DFT results

| Crystal | Symmetry | System | Method | Result | lab value |
|---|---|---|---|---|---|
| MnV(P2O7)2 | P1 | - | r2SCAN+U | computed direct band gap deformation potential ∂E_g,dir/∂ln V 2.98 eV; slope of ln(magnetic moment) vs. ln(volume) 0.01; bulk modulus (K) 51.4 GPa | - |
| PdIr2F9 | P321 | Mössbauer hyperfine parameters of 193Ir | r2SCAN | chemical isomer shift of Ir relative to iridium metal -2.45 mm/s | - |
| TlDyP2Se6 | P21 | - | r2SCAN+rVV10 | nearest-neighbour P–Se distance 2.13 Å; nearest-neighbour Dy–Se distance 2.95 Å; nearest-neighbour Tl–Se distance 3.22 Å | - |
| C17H17N3O | P21 | - | r2SCAN+rVV10 | formation energy from the elements -0.05 eV per atom | - |
| Nb2Rh2SnGe | Pm | - | r2SCAN | nearest-neighbour Nb–Rh distance 2.53 Å; nearest-neighbour Rh–Ge distance 2.57 Å; nearest-neighbour Rh–Sn distance 2.63 Å | - |
| C21H14N2O2 | P-1 | - | HSE06 | computed bandgap 1.83 eV | - |
| C9H4BrNS3 | C2/c | - | r2SCAN+rVV10 | mean atomic volume 14.1 Å³/atom | - |
| K2NaV5O14·5H2O | P-1 | - | r2SCAN | mean atomic volume 11.4 Å³/atom | volume 11.23 Å³/atom (293 K, diffraction) |
| AgScGeS3 | Pnma | - | HSE06 | computed lowest direct bandgap 1.79 eV; computed E_gap with SO coupling 1.69 eV | - |
| Y2Pt6P | R-3m | - | r2SCAN | interband ε_2 at 3 eV 12; interband ε_2 at 5 eV 7.4 | - |
| KAuPSe2S | C2/m | - | r2SCAN+rVV10 | mean Bader atomic volume of potassium 21.6 Å3; mean Bader atomic volume of gold 29.2 Å3; mean Bader atomic volume of phosphorus 13.1 Å3; mean Bader atomic volume of selenium 29.6 Å3; mean Bader atomic volume of sulfur 32.2 Å3 | - |
| Sc2Te | Immm | - | r2SCAN | slope of ln(magnetic moment) vs. ln(volume) 0.95; bulk modulus (K) 68.3 GPa | - |
| Li2Cu2IrO6 | C2/m | - | r2SCAN | nearest-neighbour Cu–O distance 1.93 Å; nearest-neighbour Ir–O distance 1.93 Å; nearest-neighbour Li–O distance 2.05 Å | - |
| MoFe2B4 | Immm | - | r2SCAN | formation energy from the elements -0.32 eV per atom | - |
| GdBe13 | Fm-3c | - | r2SCAN | plasma frequency 3.50 eV; root-mean-square Fermi velocity 5.10 ×10⁵ m/s; ρλ 22.0 ×10⁻¹⁶ Ω m² | - |
| CrI2Br | C2/m | - | r2SCAN+U+rVV10 | computed bandgap 1.05 eV | - |